Computed values

formula & symmetry & system & measured & theory & remark & result \\
\hline
F$_4$InTi & P2$_1$/c, #14 & - & - & r²SCAN+U & the magnetic order is undecided & magnetic moment 0.17 Bohr magnetons per atom \\
LiTlBr4 & P21/c & (001) surface & - & r²SCAN+rVV10 & - & surface energy per unit area 0.15 J m⁻² \\
AlCrPtSe$_4$ & P2/m, #10 & - & - & r²SCAN+rVV10 & the magnetic order is undecided & maximum local moment m$_{max}$ 2.98 Bohr magnetons; μ_0M_s 0.00 T; abs((N_↑ − N_↓)/(N_↑ + N_↓)) at E$_F$ 0.00 %; magnetic energy difference ΔE = E$_{other}$ − E$_{FM}$ (lowest-energy other order) -1 meV per magnetic atom \\
CoFeP & F-43m, #216 & - & - & r2SCAN & - & magnetic moment 0.00 Bohr magnetons per atom \\
Ni2Sc2Te5 & R-3m & - & - & r²SCAN+rVV10 & - & magnetic moment 0.01 Bohr magnetons per atom \\
Ga-III & I4/mmm, #139 & spin-unpolarized & Ga (Cmcm): volume 18.63 Å³/atom (220 K, diffraction) & r2SCAN & - & volume 17.8 Å^3/atom \\
AlNbZr & I4$_1$md, #109 & - & - & r2SCAN & - & volume 18.7 Å^3/atom \\
Ni$_3$O$_4$Zn & I4/mmm, #139 & - & - & r²SCAN+U & - & ρ 6.83 g/cm3; E$_{compound}$ − E$_{competing}$ phases 28 meV atom⁻¹ \\
MoOTa & P2$_1$, #4 & - & - & r2SCAN & - & ρ 11.29 g/cm3; E$_{compound}$ − E$_{competing}$ phases 109 meV atom⁻¹; energy of cohesion 6.91 eV per atom; density of states at the Fermi level 0.37 per eV per atom \\
IrO$_6$V$_2$ & P4$_2$/mnm, #136 & metal: Li, role: anode & - & r2SCAN & - & average voltage vs. Li down to 0.05 V 1.53 V; gravimetric Li capacity (0.05 V lower cut-off) 838 mAh/g; volume expansion on discharge to 0.05 V vs. Li metal 106 % \\
AgScIr2O6 & R3 & - & - & r2SCAN & the magnetic order is undecided & magnetic moment 0.20 Bohr magnetons per atom \\
NbNi$_2$O$_5$ & Cc, #9 & - & - & r²SCAN+U & - & volume 10.3 Å^3/atom \\
NiAlTaO4(O2) & P21 & - & - & r²SCAN+U & - & volume 9.9 Å^3/atom \\
B$_2$C$_2$Mg & Pnnm, #58 & - & - & r²SCANh & - & ΔE$_f$ -0.23 eV per atom \\
ordered GeSe$_{0.5}$S$_{0.5}$ & P2$_1$/m, #11 & - & - & rev-vdW-DF2 & - & ΔE$_f$ -0.28 eV per atom \\
NaFeMoO5 & P3m1 & - & - & r²SCAN+U & - & modulus of rigidity 29 GPa; E 76 GPa \\
MnFeBO4 & Pnma & - & - & r²SCAN+U & - & magnetic moment 0.00 Bohr magnetons per atom \\
La2MnRh4B4 & Fmmm & - & - & r2SCAN & - & maximum local moment m$_{max}$ 2.52 Bohr magnetons; μ_0M_s 0.00 T; abs((N_↑ − N_↓)/(N_↑ + N_↓)) at E$_F$ 0.00 %; magnetic energy difference ΔE = E$_{other}$ − E$_{FM}$ (lowest-energy other order) -69 meV per magnetic atom \\
Mg4HgO5 & R-3m & - & - & r2SCAN & - & ΔE$_f$ -2.44 eV per atom \\
SeTi$_3$ & Pm-3n, #223 & - & - & r2SCAN & - & bulk modulus B$_0$ 109 GPa \\
AgAlO$_6$Ti$_2$ & C2/m, #12 & - & - & r2SCAN & - & ΔE$_f$ -2.81 eV per atom \\
NaTcO(AsO4) & C2/c & (22-1) surface & - & r2SCAN & may be polar & surface energy per unit area 0.71 J m⁻² \\
F$_5$InPd & P2$_1$/c, #14 & - & - & r2SCAN & - & ρ 5.35 g/cm3; E$_{compound}$ − E$_{competing}$ phases 59 meV atom⁻¹; energy of cohesion 3.70 eV per atom \\
MoO$_5$Sc$_2$ & C2/m, #12 & - & - & r2SCAN & - & ΔE$_f$ -3.14 eV per atom \\
V4C3 & I4/mmm & - & - & r2SCAN & - & ΔE$_f$ -0.55 eV per atom \\
O$_4$TcTi & I4$_1$md, #109 & - & - & r2SCAN & - & ρ 5.40 g/cm3; E$_{compound}$ − E$_{competing}$ phases 10 meV atom⁻¹; energy of cohesion 6.19 eV per atom \\
La5YGe4 & P312 & - & - & r2SCAN & - & volume 29.5 Å^3/atom \\
O$_5$Sr$_2$V$_2$ & Pnma, #62 & - & - & r²SCAN+U & - & bulk modulus B$_0$ 128 GPa \\
Ba$_2$CuN$_3$Zr & P4/nmm, #129 & - & - & r2SCAN & - & ρ 5.83 g/cm3; E$_{compound}$ − E$_{competing}$ phases 43 meV atom⁻¹; energy of cohesion 5.05 eV per atom \\
LiZn2GaSe4 & I-42m & (102) surface & - & r²SCAN+rVV10 & - & ionisation energy 5.99 eV \\
orthorhombic Ca2Si & Pnma & - & band gap 0.9 eV (298 K) & HSE06 & - & calculated VBM–CBM gap 0.71 eV \\
NaMnRuF6 & P42nm & - & - & r²SCANh & - & magnetic moment 0.00 Bohr magnetons per atom \\